DFT results

crystal  space group  system  expt.  functional  remark  result
AgReO4  I41/a  -  a = 5.372, c = 11.793 Å (297 K, diffraction)  DFT (r2SCAN)  -  lattice constant a 5.360 Å; lattice constant c 11.57 Å
monoclinic lead cadmium tin selenide (PbCdSn2Se4)  No. 10  point defect Br_Se (next to 1 Cd, 2 Pb and 3 Sn), 1 of 16 replaced  -  DFT (r2SCAN)  doubtful: the cells may differ in a second way, such as a distortion that only some of them made, so their differences needn't come from the stated change  lattice constant a 7.354 Å; lattice constant b 4.308 Å; lattice constant c 7.406 Å; mean distance from the doped site to its 6 nearest neighbours 3.173 Å; change in volume per atom 2.874 %
trigonal intermetallic RhPt2Ga2  No. 164  -  -  DFT (r2SCAN)  -  lattice constant a 4.138 Å; lattice constant c 5.200 Å
monoclinic iron cobalt germanide (Fe5CoGe6)  No. 10  point defect Sn_Ge (next to 2 Co and 4 Fe), 1 of 12 replaced  -  DFT (r2SCAN)  doubtful: the cells may be in different spin or electronic states, so their differences needn't come from the stated change  lattice constant a 4.992 Å; lattice constant b 4.179 Å; lattice constant c 8.660 Å; mean distance from the doped site to its 6 nearest neighbours 2.609 Å; change in volume per atom 5.193 %
ZrTa2Pt2Se10  P3m1  -  -  r2SCAN+D3(BJ)  -  lattice constant a 3.639 Å; lattice constant c 29.69 Å
monoclinic Cs8SeCl5Br2  No. 12  closely spaced impurity pair  -  hybrid DFT (HSE06)  -  lattice constant a 17.54 Å; lattice constant b 20.40 Å; lattice constant c 10.08 Å; shortest distance between the two Se atoms 5.042 Å
tetragonal Sr2Ag2NiO2Se2  No. 139  -  a = 4.094 Å (powder)  DFT-PBEsol  -  lattice constant a 3.957 Å; lattice constant c 19.96 Å
rhombohedral palladium selenide (Pd3Se2)  No. 155  -  -  DFT-PBEsol  -  lattice constant a 6.391 Å; lattice constant c 7.774 Å; density 8.646 g/cm³; mean distance to the nearest neighbour 2.514 Å; shortest distance between two atoms 2.514 Å
La2Rh2In  P4/mbm  Y substituting for La, 1 in 12  -  DFT (r2SCAN)  -  lattice constant a 7.683 Å; lattice constant c 3.933 Å; mean distance from the doped site to its 6 nearest neighbours 2.978 Å; change in volume per atom -0.829 %
tetragonal francium indium oxide (FrInO2)  No. 122  -  -  hybrid DFT (HSE06)  -  lattice constant a 6.345 Å; lattice constant c 8.740 Å; density 6.981 g/cm³; mean distance to the nearest neighbour 2.322 Å; shortest distance between two atoms 2.056 Å
triclinic CuWO4  P-1  -  a = 4.71, b = 5.845, c = 4.888 Å (on the paper's own axes)  DFT-PBEsol  not the ground state  lattice constant a 4.693 Å; lattice constant b 4.866 Å; lattice constant c 5.875 Å
L12 TiIr3  Pm-3m  -  a = 3.847 Å (L1_2)  DFT (r2SCAN)  -  lattice constant a 3.858 Å
L12 Ni3Ge  Pm-3m  Nb substituting for Ge, 1 in 8  -  DFT (r2SCAN)  -  lattice constant a 3.547 Å; mean distance from the doped site to its 12 nearest neighbours 2.530 Å; change in volume per atom 1.195 %
SmOBr  P4/nmm  -  a = 3.95 Å (PbFCl type), density = 6.616 g/cm³  DFT-PBEsol  -  lattice constant a 3.897 Å; lattice constant c 7.946 Å; density 6.778 g/cm³; mean distance to the nearest neighbour 2.571 Å; shortest distance between two atoms 2.273 Å
wurtzite magnesium telluride  No. 186  point defect Ir_Mg, 2.78% Ir-doped  -  hybrid DFT (HSE06)  -  lattice constant a 4.571 Å; lattice constant c 7.436 Å; mean distance from the doped site to its 4 nearest neighbours 2.671 Å; change in volume per atom -0.433 %
Tl2PdCuF6  I4/mmm  -  -  DFT-PBEsol  -  lattice constant a 5.890 Å; lattice constant c 8.330 Å